Calculated properties

* rhombohedral Ir3RuO8 (R-3), -0.8% biaxial strain in the (0001) plane: MACE-MPA-0 (machine-learned potential) atomic volume 10 Å3/atom
* hexagonal Mg2RbCsCl6 (P-6m2), -3% biaxial strain in the (0001) plane: PBE atomic volume 28 Å3/atom
* 51R-carborundum, +1.5% uniaxial strain along [0001]: MACE-MPA-0 (machine-learned potential) atomic volume 11 Å3/atom; vs measured: unstrained SiC (51-layer polytype, R3m): volume = 10.34 Å³/atom (diffraction)
* rhombohedral VIn2Ni3O8 (R-3m): PBE+U atomic volume 12 Å3/atom
* rhombohedral Al5Sb4As (R3m): PBE+D3(BJ) atomic volume 28 Å3/atom
* CdHgSe2 (P3m1): PBEsol atomic volume 29 Å3/atom
* hexagonal Pt5La (P6/mmm), -3% biaxial strain in the (0001) plane: PBE atomic volume 18 Å3/atom; vs measured: unstrained Pt5La (P6/mmm): volume = 18.42 Å³/atom (diffraction)
* monoclinic Pb5Se2Te3 (C2/m): GFN1-xTB (tight binding) atomic volume 28 Å3/atom